Calculated properties

According to HSE06 hybrid DFT, Na2AgTlF6 in R3, no. 146 has a unit-cell parameter a of 5.871 Å, a c-axis lattice parameter of 15.57 Å, a ρ of 5.060 g/cm³, an average nearest-neighbor distance ⟨d_NN⟩ of 2.217 Å, a shortest Na–X distance (X in the first shell) of 2.262 Å and a largest Na–ligand distance in the first coordination shell of 2.421 Å.

At the r2SCAN meta-GGA level, IrRh6In in P4/mmm, no. 123 shows a unit-cell parameter a of 3.858 Å, a c-axis lattice parameter of 7.804 Å, a ρ of 13.22 g/cm³, an average nearest-neighbor distance ⟨d_NN⟩ of 2.686 Å, a shortest Ir–X distance (X in the first shell) of 2.673 Å and a largest Ir–ligand distance in the first coordination shell of 2.728 Å.

At the r2SCAN meta-GGA level, In4NAs3 in P3m1 (+3% uniaxial strain along [0001]) shows a unit-cell parameter a of 4.095 Å, a c-axis lattice parameter of 13.99 Å, a ρ of 5.705 g/cm³, an average nearest-neighbor distance ⟨d_NN⟩ of 2.471 Å, a shortest N–X distance (X in the first shell) of 2.184 Å and a largest N–ligand distance in the first coordination shell of 2.426 Å.

At the r2SCAN meta-GGA level, FeIr6Cu in P4/mmm (-1.2% uniaxial strain along [110]) shows a unit-cell parameter a of 3.789 Å, a c-axis lattice parameter of 7.640 Å, a ρ of 19.27 g/cm³, an average nearest-neighbor distance ⟨d_NN⟩ of 2.663 Å, a shortest Ir–X distance (X in the first shell) of 2.663 Å and a largest Ir–ligand distance in the first coordination shell of 2.701 Å.

When unstrained Ta2Se (P4/nmm) is measured, a = 3.375, c = 9.832 Å (diffraction). At the r²SCAN+D3(BJ) level, Ta2Se in P4/nmm, no. 129 ((001) biaxial strain, ε = -2%) shows a unit-cell parameter a of 3.297 Å, a c-axis lattice parameter of 10.09 Å, a ρ of 13.35 g/cm³, an average nearest-neighbor distance ⟨d_NN⟩ of 2.693 Å, a shortest Se–X distance (X in the first shell) of 2.639 Å and a largest Se–ligand distance in the first coordination shell of 2.886 Å.

According to HSE06+D3, SeBr3 in Cm, no. 8 (pressure: 2 GPa) has a unit-cell parameter a of 6.476 Å, a unit-cell parameter b of 11.03 Å, a c-axis lattice parameter of 6.834 Å, a ρ of 4.622 g/cm³, an average nearest-neighbor distance ⟨d_NN⟩ of 2.449 Å and a shortest Br–X distance (X in the first shell) of 2.362 Å.

At the r²SCAN+rVV10 level, carbon diselenide (CSe2) in Cmce, no. 64 (pressure: 6 GPa) shows a unit-cell parameter a of 5.686 Å, a unit-cell parameter b of 5.224 Å, a c-axis lattice parameter of 8.444 Å, a ρ of 4.501 g/cm³, an average nearest-neighbor distance ⟨d_NN⟩ of 1.691 Å and a shortest C–X distance (X in the first shell) of 1.691 Å.

According to r2SCAN meta-GGA, YLuAl2O6 in P-3m1, no. 164 (uniaxial strain ε = +2% along [1-100]) has a unit-cell parameter a of 3.462 Å, a c-axis lattice parameter of 11.34 Å, a ρ of 5.910 g/cm³, an average nearest-neighbor distance ⟨d_NN⟩ of 1.923 Å, a shortest Al–X distance (X in the first shell) of 1.803 Å and a largest Al–ligand distance in the first coordination shell of 2.013 Å.

According to r2SCAN meta-GGA, Mg6Rh2Pt in P-3m1, no. 164 has a unit-cell parameter a of 4.506 Å, a c-axis lattice parameter of 8.493 Å, a ρ of 6.079 g/cm³, an average nearest-neighbor distance ⟨d_NN⟩ of 2.656 Å, a shortest Pt–X distance (X in the first shell) of 2.551 Å and a largest Pt–ligand distance in the first coordination shell of 2.718 Å.

According to DFT (PBEsol), ScInCr2O8 in P-3m1 has a unit-cell parameter a of 5.560 Å, a c-axis lattice parameter of 7.091 Å, a ρ of 3.427 g/cm³ and an average nearest-neighbor distance ⟨d_NN⟩ of 1.772 Å.

Experiment gives Ba3SnO (Pm-3m) a = 5.444 Å (single crystal, 295 K, single-crystal XRD). According to r2SCAN meta-GGA, antiperovskite Ba3SnO in Pm-3m, no. 221 has a unit-cell parameter a of 5.464 Å, a ρ of 5.565 g/cm³ and an average nearest-neighbor distance ⟨d_NN⟩ of 2.958 Å.

At the r2SCAN meta-GGA level, Pd7Cu2 in C2/m, no. 12 shows a unit-cell parameter a of 11.58 Å, a unit-cell parameter b of 3.841 Å, a c-axis lattice parameter of 6.065 Å, a ρ of 11.31 g/cm³, an average nearest-neighbor distance ⟨d_NN⟩ of 2.658 Å and a ∠(a, c) of the conventional cell of 108.4 °.

According to DFT (PBEsol), CsNa2As in R-3m, no. 166 has a unit-cell parameter a of 5.040 Å, a c-axis lattice parameter of 18.21 Å, a ρ of 3.156 g/cm³ and an average nearest-neighbor distance ⟨d_NN⟩ of 3.127 Å.

At the r2SCAN meta-GGA level, RhPt8 in I4/mmm, no. 139 (uniaxial strain ε = +0.75% along [001]) shows a unit-cell parameter a of 8.307 Å, a c-axis lattice parameter of 3.949 Å, a ρ of 20.27 g/cm³, an average nearest-neighbor distance ⟨d_NN⟩ of 2.750 Å, a shortest Pt–X distance (X in the first shell) of 2.745 Å and a largest Pt–ligand distance in the first coordination shell of 2.805 Å.

At the r2SCAN meta-GGA level, WAlO4 in Immm, no. 71 (remark: doubtful: the cells may differ in a second way, such as a distortion that only some of them made, so their differences needn't come from the stated change) shows a unit-cell parameter a of 6.464 Å, a unit-cell parameter b of 6.519 Å, a c-axis lattice parameter of 11.60 Å, an average nearest-neighbor distance ⟨d_NN⟩ of 1.916 Å, a shortest W–X distance (X in the first shell) of 1.889 Å and a largest W–ligand distance in the first coordination shell of 2.008 Å.

According to r2SCAN meta-GGA, Y5CSe4 in I4/m, no. 87 has a unit-cell parameter a of 8.949 Å, a c-axis lattice parameter of 5.645 Å, a ρ of 5.674 g/cm³ and an average nearest-neighbor distance ⟨d_NN⟩ of 2.659 Å.

Measurements on TiMnO3 (II, R3c) at ambient pressure find a = 5.205, c = 13.699 Å (298 K). Measurements on TiMnO3 (LiNbO3 structure (TiMnO3-II), R3c) at ambient pressure find a density of 4.68 g/cm³. According to r2SCAN meta-GGA, TiMnO3 in R3c, no. 161 (pressure: 7.5 GPa) has a unit-cell parameter a of 5.124 Å, a c-axis lattice parameter of 13.56 Å, a ρ of 4.874 g/cm³, an average nearest-neighbor distance ⟨d_NN⟩ of 1.905 Å, a shortest O–X distance (X in the first shell) of 1.867 Å and a largest O–ligand distance in the first coordination shell of 2.227 Å.

At the DFT (PBEsol) level, Pd3Ni13 in P-6m2, no. 187 shows a unit-cell parameter a of 5.035 Å, a c-axis lattice parameter of 8.205 Å, a ρ of 9.978 g/cm³, an average nearest-neighbor distance ⟨d_NN⟩ of 2.465 Å, a shortest Pd–X distance (X in the first shell) of 2.518 Å and a largest Pd–ligand distance in the first coordination shell of 2.564 Å.

According to DFT (PBEsol), Mn7Pd9 in I4/mmm, no. 139 (remark: not the ground state) has a unit-cell parameter a of 8.141 Å, a c-axis lattice parameter of 6.941 Å, a ρ of 9.691 g/cm³, an average nearest-neighbor distance ⟨d_NN⟩ of 2.618 Å, a shortest Pd–X distance (X in the first shell) of 2.590 Å and a largest Pd–ligand distance in the first coordination shell of 3.241 Å.

Measurements on YBO2Se (Cmc21) find a = 5.662, b = 16.586 Å (on the paper's own axes). According to HSE06 hybrid DFT, YBO2Se in Cmc21, no. 36 has a unit-cell parameter a of 5.623 Å, a unit-cell parameter b of 16.57 Å, a c-axis lattice parameter of 4.172 Å, a ρ of 3.602 g/cm³, an average nearest-neighbor distance ⟨d_NN⟩ of 1.824 Å and a shortest O–X distance (X in the first shell) of 1.320 Å.

In experiments on BaBe2ZnB2O6F2 (P-3), a = 4.6, c = 7.704 Å (293 K, X-ray diffraction). At the HSE06 hybrid DFT level, BaBe2ZnB2O6F2 in P-3 shows a unit-cell parameter a of 4.597 Å, a c-axis lattice parameter of 7.783 Å, a ρ of 4.388 g/cm³, an average nearest-neighbor distance ⟨d_NN⟩ of 1.595 Å, a shortest Ba–X distance (X in the first shell) of 2.707 Å and a largest Ba–ligand distance in the first coordination shell of 3.055 Å.

As measured, N2 (solid) at ambient pressure has a density of 1 g/cm³ (25 K, solid nitrogen, rounded value). According to rev-vdW-DF2, nitrogen (N) in P-1, no. 2 (pressure: 3 GPa) has a unit-cell parameter a of 3.488 Å, a unit-cell parameter b of 3.537 Å, a c-axis lattice parameter of 4.926 Å, a ρ of 1.547 g/cm³, an average nearest-neighbor distance ⟨d_NN⟩ of 1.107 Å and a shortest N–X distance (X in the first shell) of 1.107 Å.

According to r2SCAN meta-GGA, Pb3CdS4 in P-43m has a unit-cell parameter a of 6.419 Å, a ρ of 5.414 g/cm³ and an average nearest-neighbor distance ⟨d_NN⟩ of 2.683 Å.

When unstrained GaSe (hexagonal) is measured, the density is 5.03 g/cm³ (300 K). When unstrained GaSe (hexagonal, c = 32.0 A polytype, P63mc) is measured, a = 3.755, c = 31.99 Å. At the HSE06+D3 level, delta-gallium selenide in P63mc, no. 186 (uniaxial strain ε = +1.2% along [1-100]) shows a unit-cell parameter a of 3.792 Å, a c-axis lattice parameter of 32.69 Å, a ρ of 4.889 g/cm³, an average nearest-neighbor distance ⟨d_NN⟩ of 2.455 Å, a shortest Se–X distance (X in the first shell) of 2.460 Å and a largest Se–ligand distance in the first coordination shell of 2.469 Å.